alpha-quartz GeO2 (P3221) by PBE => density 4.047 g/cc, average nearest-neighbour interatomic distance 1.765 Å, unit cell dimension a 5.080 Å, length of lattice vector c 5.762 Å, mean Ge-site bond distance (CN = 4) 1.768 Å; vs observed: density = 4.228 g/cm³ (α-quartz type, 298 K), a = 4.987, c = 5.652 Å (alpha-quartz type, 300 K, diffraction)